{"compound": "L12 PtNi3", "space_group": "Pm-3m", "system": "(111) slab, 6.2 Å film", "method": "DFT-LDA", "near-Fermi-level density of states (DOS, window half-width ≈ 0.2 eV) [states/eV per atom]": 1.883, "spin polarization near the Fermi level [%]": -63.43, "maximum local spin moment [μ_B]": 0.775, "MAE (positive for easy axis) [meV/atom]": 0.395, "areal magnetocrystalline anisotropy energy density of the film (easy axis positive) [mJ/m²]": 3.453, "μ_orb of the most magnetic element [μ_B]": 0.025}
{"compound": "TaNi", "space_group": "P4/mmm", "system": "neutral Ta monovacancy (VTa), 32-atom cell, Ni-rich", "method": "HSE06 hybrid DFT", "remark": "doubtful: it includes the strain energy of another functional's geometry", "E_form [eV]": 1.71}
{"compound": "NiAl6", "space_group": "P-1", "method": "BLYP", "near-Fermi-level density of states (DOS, window half-width ≈ 0.4 eV) [states/eV per atom]": 0.372}
{"compound": "Co4PdNi3", "space_group": "C2/m", "system": "(010) slab, 5.0 Å film", "method": "DFT (PBEsol)", "E_vac − E_F [eV]": 4.55}
{"compound": "Nb4BC7", "space_group": "P-6m2", "method": "PET-OMAD-S (machine-learned potential)", "remark": "doubtful: it relaxed to a cell whose proportions differ from the given one's by over 8%", "maximum phonon frequency at Γ (simulation cell) [1/cm]": 1014, "enthalpy of mixing ΔH_mix from the P63/mmc end members NbB2 and NbC2 [meV/atom]": -105.9}
{"compound": "Ni3Sb", "space_group": "Pm-3m", "system": "(111) surface, 4.2 Å film", "method": "r2SCAN meta-GGA", "remark": "doubtful: the average over energy may be far from the value at the Fermi level itself, and can even change the other way", "near-Fermi-level density of states (DOS, window half-width ≈ 0.2 eV) [states/eV per atom]": 1.162}
{"compound": "SrNi2Al9", "space_group": "P6/mmm", "method": "BEEF-vdW", "near-Fermi-level density of states (DOS, window half-width ≈ 0.4 eV) [states/eV per atom]": 0.353}
{"compound": "YNi4Cd", "space_group": "F-43m", "method": "r2SCAN meta-GGA", "V/N [Å3/atom]": 14.1}
{"compound": "ScSnO2", "space_group": "R-3m", "system": "(11-20) surface, 9.6 Å film", "method": "DFT (PBEsol)", "near-Fermi-level density of states (DOS, window half-width ≈ 0.2 eV) [states/eV per atom]": 0.110}
{"compound": "Y4AuCu2Zn", "space_group": "R-3m", "method": "PET-OMAD-S (machine-learned potential)", "formation energy [eV atom⁻¹]": -0.42}
{"compound": "CsHf2Br9", "space_group": "P2/c", "system": "Se-for-Br substitution (SeBr) (site 2 of 5), 1 in 36", "method": "DD-PBE0", "remark": "doubtful", "calculated largest spacing between adjacent energy levels near the Fermi level [eV]": 3.227}
{"compound": "Sr2PtAl", "space_group": "R3m", "system": "(11-20) slab, 6.5 Å film", "method": "r2SCAN meta-GGA", "calculated band gap [eV]": 0.00}
{"compound": "BaH2I2O7", "space_group": "C2/c", "system": "As-for-O substitution (AsO) (site 4 of 4), 1 in 14", "method": "DD-RSH-CAM", "remark": "doubtful", "calculated largest spacing between adjacent energy levels near the Fermi level [eV]": 2.931}
{"compound": "lisiguangite (CuPtBiS3)", "system": "(001) slab, 6.2 Å film", "method": "DFT (PBEsol)", "E_vac − E_VBM [eV]": 5.16}
{"compound": "Al5PSb4", "space_group": "R3m", "system": "(11-20) surface, 8.5 Å film", "method": "DFT-LDA", "electron affinity χ [eV]": 4.20}
{"compound": "Cs6RbKAu4P4", "space_group": "Cm", "method": "DFT (PBEsol)", "polycrystalline longitudinal elastic wave velocity v_l [km s⁻¹]": 2.222, "S-wave velocity of the polycrystalline material [km s⁻¹]": 1.090, "Θ_D (elastic) [K]": 114.4}
{"compound": "Ti2Sn3S6Se4", "space_group": "P3m1", "system": "As-for-Se substitution (AsSe) (site 1 of 4), 1 in 12", "method": "r2SCAN+D3(BJ)", "substitution energy [eV]": 1.72}
{"compound": "TaWIr3Co3", "space_group": "Amm2", "method": "DFT (PBEsol)", "near-Fermi-level density of states (DOS, window half-width ≈ 0.4 eV) [states/eV per atom]": 0.716}
{"compound": "FrKScAgCl6", "space_group": "F-43m", "method": "TPSS", "remark": "doubtful", "conduction-band effective mass [mₑ]": 3.31}
{"compound": "strontium orthostannate", "space_group": "Cmce", "system": "Sc-for-Sn substitution (ScSn), 25% Sc", "method": "DFT (PBEsol)", "calculated largest spacing between adjacent energy levels near the Fermi level [eV]": 3.373, "calculated electronic gap between occupied and empty levels [eV]": 0.000, "experimental value": "undoped Sr2SnO4 (Cmce): optical gap = 4.6 eV (roughly, at an unstated temperature, by optical absorption)"}
{"compound": "wurtzite magnesium selenide", "system": "C-for-Se substitution (CSe), 1 in 24", "method": "DFT (PBEsol)", "remark": "doubtful: differences from other cells or methods may come from unequal k-meshes, smearings or other settings", "maximum local spin moment [μ_B]": 1.078}
{"compound": "VMn2Ga", "space_group": "Fm-3m", "method": "DFT (PBEsol)", "remark": "doubtful", "magnetization M [μ_B/atom]": 0.49, "experimental value": "saturation moment per atom = 0.45 μB (polycrystal, 5 K, SQUID VSM magnetisation)"}
{"compound": "Mg2PdAu4Zn", "space_group": "P4/mmm", "system": "Ga-for-Au substitution (GaAu), 1 in 16", "method": "r2SCAN+rVV10+SOC", "remark": "doubtful: it includes the strain energy of another functional's geometry", "substitution energy [eV]": 0.13}
{"compound": "LiSr3IrO6", "space_group": "R-3c", "system": "La-for-Sr substitution (LaSr), 1 in 12", "method": "DFT (PBEsol)", "substitution energy [eV]": -2.03}